Q: What does HSE give for A15 AuTa$_3$?
A: The volume is 18 Å³/atom.
Experiment gives it a volume of 17.78 Å³/atom (diffraction).

Task: estimate the HSE result for Mg2Cd3AgCu2 (C222).
Answer: volume 18 Å³/atom

Q: What does HSE give for TeSeO$_4$ (Ima2, #46)?
A: The volume is 16 Å³/atom.
As measured, TeSeO4 (P1) has a volume of 15.14 Å³/atom (diffraction).

Q: What does r²SCAN give for IrMo$_3$Zr$_2$ (P6$_3$/mmc, #194)?
A: The volume is 18 Å³/atom.

Task: estimate the GGA-PBEsol result for PbCa (P4/mmm, #123).
Answer: volume 29 Å³/atom

Task: estimate the PET-OMAD-S (machine-learned potential) result for η-Sn$_4$Au (Ccce, #68).
Answer: volume 25 Å³/atom
Measurements on Sn4Au (Aea2) find a volume of 24.84 Å³/atom (diffraction).

Task: estimate the r²SCAN result for Rb2SrSe2O8 (R-3m).
Answer: volume 16 Å³/atom

Task: estimate the r²SCAN result for Pt$_4$NbTa$_3$Si$_4$ (Pm, #6).
Answer: volume 15 Å³/atom

Q: What does EAM (force field) give for Ag$_5$Zr$_3$ (P4/mmm, #123) (remark: doubtful: it relaxed to a cell whose proportions differ from the given one's by over 8%)?
A: The volume is 20 Å³/atom.

Q: What does GGA-PBEsol give for Ni$_6$Ir$_2$Mn (P$\bar{1}$, #2) (remark: not the ground state)?
A: The volume is 11 Å³/atom.

Task: estimate the MACE-MPA-0 (machine-learned potential) result for SnCo$_2$Ge (P2$_1$/c, #14).
Answer: volume 15 Å³/atom

Task: estimate the rVV10 result for MoWNbSe$_6$ (Cm, #8).
Answer: volume 22 Å³/atom

Q: What does MACE-MPA-0 (machine-learned potential) give for Pu2Pt (Pnma)?
A: The volume is 25 Å³/atom.

Task: estimate the GGA-PBEsol result for Zn$_2$Pd$_3$AgSi$_4$ (C2, #5).
Answer: volume 16 Å³/atom

Task: estimate the r²SCAN result for TiZr$_3$Hf$_4$ (Pmn2$_1$, #31).
Answer: volume 22 Å³/atom

Q: What does GGA-PBEsol give for Zn$_3$Ti (P6$_3$/mmc, #194)?
A: The volume is 14 Å³/atom.
In experiments on Zn3Ti (Pm-3m), the volume is 15.20 Å³/atom (diffraction).